{"compound": "GaAlN2", "system": "(11-20) film, about 8 Å thick, with In for the outermost Ga", "method": "HSE06@PBE", "theoretical minimum direct energy gap [eV]": 2.428}
{"compound": "α-LiAlO₂", "method": "r2SCAN", "theoretical minimum direct energy gap [eV]": 7.599}
{"compound": "AlGa₂PAs₂", "space_group": "Imm2", "system": "(100) surface plane, slab thickness = 4.0 Å", "method": "HSE06@PBE", "theoretical minimum direct energy gap [eV]": 2.645}
{"compound": "Bi₃SbSe₃Te₃", "space_group": "Pm", "method": "HSE06", "theoretical minimum direct energy gap [eV]": 0.374}
{"compound": "Ga2AsCl", "space_group": "Pmn21", "system": "(100) surface, 7.9 Å film", "method": "revPBE+D3(BJ)", "remark": "doubtful: the cells may differ in a second way, such as a distortion that only some of them made, so their differences needn't come from the stated change", "theoretical minimum direct energy gap [eV]": 1.330}
{"compound": "PbAl2HfO6", "space_group": "P-3m1", "system": "(11-20) surface, 5.2 Å film", "method": "HSE06", "theoretical minimum direct energy gap [eV]": 3.115}
{"compound": "SnGeSSe", "space_group": "Pm", "system": "2D sheet, 1L nanosheet", "method": "HSE06@PBE", "theoretical minimum direct energy gap [eV]": 2.044}
{"compound": "MgSiO₃", "space_group": "C2/m", "system": "(100) surface plane, slab thickness = 12.6 Å", "experiment": "bulk MgSiO3 (enstatite, Pbca): band gap = 8.8 eV (300 K, normal-incidence specular reflectance)", "method": "HSE06@PBE", "theoretical minimum direct energy gap [eV]": 6.463}
{"compound": "GaAl₂P₃", "space_group": "Imm2", "system": "(010) surface plane, slab thickness = 11.6 Å", "method": "HSE06@PBE", "theoretical minimum direct energy gap [eV]": 2.518}
{"compound": "Sc2S2Se", "space_group": "I-4m2", "system": "(100) surface, 7.6 Å film", "method": "PBEsol", "theoretical minimum direct energy gap [eV]": 0.407}
{"compound": "PbCl2-type BaCl₂", "system": "(001) surface plane, slab thickness = 9.4 Å", "method": "rev-vdW-DF2", "theoretical minimum direct energy gap [eV]": 4.987}
{"compound": "CsLuS₂", "space_group": "P6₃/mmc", "method": "HSE06@PBE", "theoretical minimum direct energy gap [eV]": 3.899}
{"compound": "Sb₂SeTe₂", "space_group": "R3m", "system": "2D sheet, layer count 2", "experiment": "bulk Sb2SeTe2 (alloy, R-3m): band gap = 0.38 eV (4.2 K, infrared transmission)", "method": "LDA", "theoretical minimum direct energy gap [eV]": 0.373}
{"compound": "GaS", "space_group": "P-6m2", "system": "2D sheet, layer count 2", "experiment": "bulk GaS (P63/mmc): smallest direct gap = 2.92 eV (modulated reflectance at room temperature)", "method": "PBE+D3(BJ)", "theoretical minimum direct energy gap [eV]": 2.156}
{"compound": "ordered Sn₀.₅Si₀.₅C", "space_group": "P3m1", "method": "PBE0@PBE", "theoretical minimum direct energy gap [eV]": 3.488}
{"compound": "beta-Si3N4", "space_group": "P63/m", "system": "(0001) surface, 4.4 Å film", "experiment": "bulk Si3N4 (Fd-3m): band gap = 5.05 eV", "method": "PBE0@PBE", "theoretical minimum direct energy gap [eV]": 3.576}
{"compound": "Cs₂FI", "space_group": "R-3m", "system": "(11-20) surface plane, slab thickness = 4.8 Å", "method": "HSE06@PBE", "theoretical minimum direct energy gap [eV]": 4.472}
{"compound": "In₃AsSb₂", "space_group": "Imm2", "system": "(010) surface plane, slab thickness = 6.8 Å", "method": "revTPSS", "theoretical minimum direct energy gap [eV]": 0.779}
{"compound": "ordered Cd₀.₅Zn₀.₅Te", "space_group": "R3m", "system": "(11-20) surface plane, slab thickness = 8.9 Å", "method": "PBE0@PBE", "theoretical minimum direct energy gap [eV]": 3.067}
{"compound": "ordered Ge₀.₈Si₀.₂", "space_group": "C2/m", "system": "(100) surface plane, H-capped slab of thickness 5.8 Å", "experiment": "Ge0.8Si0.2 (hexagonal (lonsdaleite, 2H) random alloy, P63/mmc): band gap = 0.57 eV (nanostructure, 4 K, photoluminescence)", "method": "HSE06@PBE", "theoretical minimum direct energy gap [eV]": 2.460}
{"compound": "α-LiFeO2-type LiInO₂", "system": "(100) surface plane, slab thickness = 10.8 Å", "method": "PBE+rVV10L", "theoretical minimum direct energy gap [eV]": 2.106}
{"compound": "HfOS", "space_group": "P213", "system": "(001) surface, 11.3 Å film", "method": "PBE0@PBE", "theoretical minimum direct energy gap [eV]": 4.088}
{"compound": "InGaSSe", "space_group": "R3m", "system": "sheet, 3 layers", "method": "PBE0@PBE", "theoretical minimum direct energy gap [eV]": 2.292}
{"compound": "Cd₂AsBr", "space_group": "P3m1", "system": "(11-20) surface plane, slab thickness = 6.7 Å", "method": "HSE06", "theoretical minimum direct energy gap [eV]": 1.849}
{"compound": "CdZn2Se3", "space_group": "P3m1", "method": "HSE06@PBE", "theoretical minimum direct energy gap [eV]": 1.891}
{"compound": "ordered Ga₀.₈Al₀.₂N", "space_group": "I-4", "system": "(100) surface plane, slab thickness = 3.5 Å", "experiment": "Ga0.8Al0.2N (alloy, wurtzite, P63mc): band gap = 3.88 eV (film, 295 K, optical transmission)", "method": "HSE06@PBE", "theoretical minimum direct energy gap [eV]": 1.705}
{"compound": "Tl₂O", "space_group": "R-3m", "system": "2D sheet, layer count 4", "method": "HSE06", "theoretical minimum direct energy gap [eV]": 1.214}
{"compound": "Sc₂InN₃", "system": "(001) thin film, thickness ≈ 10 Å, indexed as {110} in the underlying cubic cell, Al substituted for the outermost Sc", "method": "PBEsol", "remark": "doubtful: the gap is so narrow that the bands may be crossed or inverted", "theoretical minimum direct energy gap [eV]": 0.041}
{"compound": "TiPtSi", "space_group": "F-43m", "system": "(110) surface plane, slab thickness = 8.3 Å", "method": "revPBE", "remark": "doubtful: the gap is so narrow that the bands may be crossed or inverted", "theoretical minimum direct energy gap [eV]": 0.131}
{"compound": "rhombohedral Bi₂Se₃", "experiment": "band gap = 0.27 eV (tetradymite, 298 K)", "method": "PBEsol+D3(BJ)", "remark": "doubtful: the gap is so narrow that the bands may be crossed or inverted", "theoretical minimum direct energy gap [eV]": 0.117}
{"compound": "BeCl2", "space_group": "P-3m1", "system": "sheet, 1 layer", "method": "PBE+D3(BJ)", "theoretical minimum direct energy gap [eV]": 6.321}
{"compound": "Sb₂Se₃", "space_group": "Pnma", "experiment": "smallest direct gap = 1.17 eV (orthorhombic, 298 K)", "method": "HSE06+D3(BJ)", "theoretical minimum direct energy gap [eV]": 1.274}